{"formula": "chalcopyrite CdSiAs2", "sg": "I-42d", "xc": "PBEsol", "remark": "doubtful", "static εr": 16}
{"formula": "ScInN2", "sg": "R-3m", "xc": "PBE", "static εr": 48}
{"formula": "monoclinic Si2COS", "sg": "Cc, #9", "xc": "PBEsol", "static εr": 9}
{"formula": "monoclinic ScCu2AlO4", "sg": "C2/m, #12", "xc": "PBEsol", "static εr": 12}
{"formula": "monoclinic KH2P", "sg": "P21/m, #11", "xc": "PBE", "static εr": 7}
{"formula": "Al4As3P", "sg": "P-43m", "xc": "PBEsol", "remark": "doubtful", "static εr": 11}
{"formula": "monoclinic SnGe2SiO8", "sg": "P2, #3", "xc": "PBE", "static εr": 16}
{"formula": "Sn2HfGeN4", "sg": "Cm", "xc": "PBEsol", "static εr": 23}
{"formula": "rhombohedral CsKPt4Se6", "sg": "R3m, #160", "xc": "PBEsol", "remark": "doubtful", "static εr": 13}
{"formula": "monoclinic ordered ZnS0.5Se0.5", "sg": "Cm, #8", "xc": "PBE", "static εr": 10}
{"formula": "Ba2ZrTiO6", "sg": "Fm-3m", "xc": "PBEsol", "static εr": 102}
{"formula": "orthorhombic BiSbO4", "sg": "Cmmm, #65", "xc": "PBE", "remark": "doubtful", "static εr": 24, "lab value": "BiSbO4 (C2/c): static permittivity = 20.1 (powder, dielectric measurement at 1 MHz)"}
{"formula": "cubic ordered Mg0.25Zn0.75S", "sg": "P-43m, #215", "xc": "PBE", "static εr": 9}
{"formula": "cubic ordered KBr0.75Cl0.25", "sg": "Pm-3m, #221", "xc": "PBEsol", "static εr": 6}
{"formula": "cubic LiZnP", "sg": "F-43m, #216", "xc": "PBEsol", "remark": "doubtful", "static εr": 15, "lab value": "static permittivity = 9.6 (zincblende)"}
{"formula": "zhangpeishanite (BaFCl)", "xc": "PBE", "static εr": 10}